Simulation summary

r2SCAN+rVV10 run on Si4BiAs5 (space group P-3m1) finished: volume = 24.6 Å³/atom
r²SCAN run on Cs4CuO4 (space group P-1) finished: volume = 24.6 Å³/atom
r2SCAN+U run on ReNiBi2AcO9 (space group P21) finished: volume = 14.1 Å³/atom
r2SCAN+rVV10 run on Si2O3ClF (space group R3m) finished: volume = 16.6 Å³/atom
r2SCAN+U run on TiFeF6 (space group P-1) finished: volume = 13.4 Å³/atom
r²SCAN run on CuNd2RbS4 (space group Cmcm) finished: volume = 25.3 Å³/atom [lab value: volume = 24.82 Å³/atom (diffraction)]
r²SCAN run on CuFeS2 (space group P-42m) finished: volume = 19.0 Å³/atom [lab value: CuFeS2 (I-42d): volume = 18.22 Å³/atom (diffraction)]
r2SCAN+rVV10 run on ZnBiO2Cl (space group P4mm) finished: volume = 17.6 Å³/atom
r2SCAN+U run on Fe2OF4 (space group P-1) finished: volume = 11.4 Å³/atom
r²SCAN run on 2H delafossite silver indium oxide finished: volume = 14.8 Å³/atom [lab value: AgInO2 (R-3m): volume = 14.63 Å³/atom (diffraction)]
HSEsol run on Li5Te2Cl (space group P3m1) finished: volume = 22.2 Å³/atom
r²SCAN run on RuCaGe4 (space group I4/mcm) finished: volume = 19.9 Å³/atom
r2SCAN+rVV10 run on CaSr2Br6 (space group Pnnm) finished: volume = 35.4 Å³/atom
r²SCAN run on KAgF3 (space group R-3c) finished: volume = 15.8 Å³/atom [lab value: KAgF3 (Cmmm): volume = 16.10 Å³/atom (diffraction)]
r²SCAN run on Rb3Fe4F13 (space group I4/mmm) finished: volume = 13.9 Å³/atom
GGA-PBE run on Cs2RbYF6 (space group Fm-3m) finished: volume = 23.6 Å³/atom [lab value: volume = 22.29 Å³/atom (diffraction)]